Computed values

## cesium trifluoromethoxide (CsCOF3) in P21/c, monoclinic, N_{O}, 1 in 4
HSE06 results
remark: doubtful: two programs disagree under PBEsol
lattice constant a: 6.140 Å
lattice constant b: 7.954 Å
lattice constant c: 9.541 Å
change in volume per atom: 1.287 %

## CoRhSr2Si2 in P-4m2, tetragonal
r2SCAN results
lattice constant a: 3.983 Å
lattice constant c: 9.077 Å

## Mo3Nb2Se10 in Cm, monoclinic
r²SCAN+D3(BJ) results
lattice constant a: 12.95 Å
lattice constant b: 3.366 Å
lattice constant c: 15.03 Å
density: 6.678 g/cm³
mean distance to the nearest neighbour: 2.542 Å
β of the conventional cell: 106.4 °

## Ga4BAs3Sb2 in Cm, monoclinic
r2SCAN results
lattice constant a: 13.32 Å
lattice constant b: 4.004 Å
lattice constant c: 9.821 Å

## V2LaSi2C in P4/mmm, tetragonal
PBEsol results
lattice constant a: 4.037 Å
lattice constant c: 5.538 Å

## magnesium tetraboride (MgB4) in Pnma, orthorhombic
PBEsol results
lattice constant a: 5.435 Å
lattice constant b: 4.380 Å
lattice constant c: 7.421 Å
expt.: a = 5.464, b = 4.428, c = 7.472 Å (diffraction, on the paper's own axes)

## SnGaMgN3 in Cc, monoclinic
r2SCAN results
lattice constant a: 10.05 Å
lattice constant b: 5.798 Å
lattice constant c: 5.362 Å

## Sn15NbIr8 in F-43m, cubic
r2SCAN results
lattice constant a: 12.70 Å

## kotulskite (PdTe) in P63/mmc
r2SCAN results
lattice constant a: 4.183 Å
lattice constant c: 5.734 Å
expt.: a = 4.152, c = 5.671 Å (NiAs-type hexagonal, powder X-ray diffraction)

## Au2CaSr2 in P4/mbm, tetragonal, Cd_{Ca}, 1 in 6
r2SCAN results
lattice constant a: 8.228 Å
lattice constant c: 4.448 Å
mean distance from the doped site to its 4 nearest neighbours: 3.286 Å
change in volume per atom: -1.576 %

## Ga6Mn5 in Immm, orthorhombic
r2SCAN results
lattice constant a: 4.156 Å
lattice constant b: 6.283 Å
lattice constant c: 12.28 Å
density: 7.179 g/cm³
mean distance to the nearest neighbour: 2.586 Å
shortest distance between two atoms: 2.555 Å

## Al3Ga2N4P in R3m, rhombohedral, C_{N} (site 3 of 4), 1 in 12
r2SCAN results
lattice constant a: 3.236 Å
lattice constant c: 41.23 Å
mean distance from the doped site to its 4 nearest neighbours: 1.937 Å
change in volume per atom: 0.360 %